PET-MAD-S 1.6 (machine-learned potential) run on orthorhombic YRh2Ga2C in Fmmm finished: highest zone-centre vibration of the computed cell = 824.1 cm⁻¹
optB88-vdW run on orthorhombic Ti2NbN3 in Immm finished: density of states within about 0.2 eV of the Fermi level = 0.434 states/eV per atom
PBEsol run on orthorhombic La4Se3O4 in Amm2, -1.6% biaxial strain in the (010) plane finished: volume = 20.0 Å³ per atom [observed: unstrained La4Se3O4 (Amm2): volume 21.19 Å³/atom (diffraction)]
rVV10 run on tetragonal CrCo4 in I4/m (remark: doubtful) finished: net magnetic moment = 0.77 μB per atom
WC run on monoclinic Zn2Y2Cu2As3P in Cm (remark: doubtful: it includes the strain energy of another functional's geometry) finished: formation energy = -0.71 eV per atom
r2SCAN run on rhombohedral Mg2HgZnSe4 in R3m finished: calculated smallest direct gap = 1.012 eV
r²SCAN+D3(BJ) run on monoclinic ClBr in P2_1/c (remark: without LO-TO splitting) finished: highest zone-center phonon frequency = 386 cm⁻¹
PET-OMAD-S (machine-learned potential) run on SrTaP2O8 in C2/m (remark: without LO-TO splitting) finished: highest zone-center phonon frequency = 1167 cm⁻¹